Band gap: calculated and measured

cubic BaZrO3 (Pm-3m)
- calculated, GW (G0W0@LDA): 4.84 eV
- calculated, mBJ: 4.13 eV
- calculated, GGA-PBE: 3.17 eV
- calculated, GW (G0W0@HSE06): 5.18 eV
- calculated, GGA-PBEsol: 3.16 eV
- experiment: 4.76 eV (optical gap, assuming an indirect gap, at an unstated temperature, from a Tauc plot of transmission, on a single crystal)
- experiment: 4.93 eV (powder, diffuse reflectance)

β-Ti
- calculated, GGA-PBEsol: 0.00 eV
- calculated, r²SCAN: 0.00 eV
- calculated, HSE: 0.00 eV
- calculated, LDA: 0.00 eV
- calculated, GGA-PBE: 0.00 eV
- experiment: 0 eV (β (bcc), metallic, no gap)

YbNiSn (Pnma)
- calculated, r²SCAN: 0.00 eV
- calculated, r2SCAN+rVV10: 0.00 eV
- calculated, HSE: 0.00 eV
- experiment: 0 eV (a metal, no gap)

Yb2CdS4 (Fd-3m)
- calculated, PBE0: 2.81 eV
- calculated, GGA-PBE: 0.00 eV
- calculated, r2SCANh: 1.02 eV
- calculated, LDA: 0.00 eV
- calculated, HSE: 2.14 eV
- experiment: 2.5 eV (spinel)
- experiment: 2.4 eV (powder, 300 K, optical)

P (Cmce)
- calculated, PBEsol+D3(BJ): 0.00 eV
- calculated, PBEsol+D3: 0.00 eV
- calculated, LDA: 0.00 eV
- calculated, TPSS: 0.00 eV
- calculated, RPBE: 0.00 eV
- experiment: 0.3 eV (A17)
- experiment: 0.33 eV (black phosphorus (orthorhombic), 4.4 K, scanning tunneling spectroscopy)
- experiment: 0.35 eV (orthorhombic black phosphorus (A17))

SrAlGe (P-6m2)
- calculated, TPSS: 0.00 eV
- calculated, LDA+SOC: 0.00 eV
- calculated, GGA-PBE: 0.00 eV
- calculated, GGA-PBEsol: 0.00 eV
- calculated, r²SCAN: 0.00 eV
- experiment: 0 eV (a metal, no gap)

zinc-blende GaP (F-43m)
- calculated, GW (G0W0@LDA): 2.27 eV
- calculated, GW (G0W0@r2SCAN): 2.42 eV
- calculated, GGA-PBEsol: 1.46 eV
- calculated, GGA-PBE: 1.58 eV
- calculated, PBE0: 2.98 eV
- experiment: 2.3 eV (zinc-blende, indirect)
- experiment: 2.25 eV (zincblende, 300 K)

alpha-NiMoO4
- calculated, optB88-vdW: 1.19 eV
- calculated, HSE: 4.07 eV
- calculated, r2SCAN+U: 3.13 eV
- calculated, r²SCAN: 2.31 eV
- calculated, GGA-PBEsol: 0.93 eV
- experiment: 2.35 eV (monoclinic alpha-NiMoO4, powder, UV-Vis absorption)
- experiment: 2.0 eV
- experiment: 2.2 eV

stibiotantalite (TaSbO4)
- calculated, r2SCAN+rVV10: 3.39 eV
- calculated, r²SCAN: 3.44 eV
- calculated, HSE: 4.18 eV
- calculated, G0W0 with spin-orbit coupling: 4.65 eV
- calculated, DD-r2SCANH with spin-orbit coupling: 4.67 eV
- experiment: 3.7 eV (powder, diffuse reflectance)

andalusite (Al2SiO5)
- calculated, GGA-PBEsol: 4.87 eV
- calculated, mBJ: 7.12 eV
- calculated, GW (G0W0@r2SCAN): 8.40 eV
- calculated, r²SCAN: 5.67 eV
- calculated, HSE: 6.83 eV
- experiment: 9.2 eV (andalusite, 300 K, normal-incidence specular reflectance)

C16H22Br6F2N2Sn (P-1)
- calculated, optB86b-vdW: 1.78 eV
- calculated, r2SCAN+rVV10: 2.48 eV
- calculated, LDA: 1.68 eV
- calculated, HSE06+D3(BJ): 3.32 eV
- calculated, rev-vdW-DF2: 1.71 eV
- experiment: 2.58 eV (optical gap)

CoGeTe (Pbca)
- calculated, HSE: 0.79 eV
- calculated, r2SCAN+rVV10: 0.24 eV
- calculated, GGA-PBEsol: 0.00 eV
- calculated, r²SCAN: 0.25 eV
- experiment: 0.6 eV (orthorhombic, approximate)

Fe3Se4 (C2/m)
- calculated, GGA-PBEsol: 0.00 eV
- calculated, HSE: 0.00 eV
- calculated, WC: 0.00 eV
- calculated, GGA-PBE: 0.00 eV
- calculated, r²SCAN: 0.00 eV
- experiment: 0 eV (metallic, no gap)

cubic Laves phase ThIr2
- calculated, GGA-PBEsol: 0.00 eV
- calculated, GGA-PBE: 0.00 eV
- calculated, r2SCAN+rVV10: 0.00 eV
- calculated, LDA: 0.00 eV
- calculated, r²SCAN: 0.00 eV
- experiment: 0 eV (a metal, no gap)

As4O6 (Fd-3m)
- calculated, G0W0@r2SCAN, by G0W0, as the ionisation rates use it: 7.09 eV
- calculated, HSE: 5.40 eV
- experiment: 4.0 eV (senarmontite type)

Np (P4/nmm)
- calculated, GGA-PBEsol: 0.00 eV
- calculated, r²SCAN: 0.00 eV
- calculated, LDA: 0.00 eV
- calculated, SOGGA11: 0.00 eV
- calculated, HSE: 0.00 eV
- experiment: 0 eV (β, metallic, no gap)